Calculated properties

When Pb2CdS2Se in #71 is calculated with r²SCAN, the average volume per atom is 25.3 Å³/atom.
We ran r2SCAN+rVV10 on C28H24N2O4S4 in P-1 (at 1 GPa) and found that its average volume per atom is 9.4 Å³/atom. Experimentally, C28H24N2O4S4 (P-1) at ambient pressure has a volume of 10.78 Å³/atom (296 K, diffraction).
We ran r²SCAN on the cesium calcium copper sulfide Cs2CaCu2S4 in #12 and found that its average volume per atom is 25.7 Å³/atom.
We ran r²SCAN on ZrNbC2 in P-6m2 (at 5 GPa) and found that its average volume per atom is 11.8 Å³/atom.
We ran r²SCAN on the magnesium mercury selenide MgHg3Se4 in #42 and found that its average volume per atom is 28.7 Å³/atom.
We ran r²SCAN on cesium hexafluorosilicate in #225 and found that its average volume per atom is 19.3 Å³/atom. Experimentally, it has a volume of 19.52 Å³/atom (diffraction).
We ran r²SCAN on the lanthanum palladium oxide La3Pd2O7 in #139 and found that its average volume per atom is 13.8 Å³/atom.
When chalcopyrite MgSiN2 in I-42d (-2.4% biaxial strain in the (001) plane) is calculated with LAK, the average volume per atom is 10.4 Å³/atom.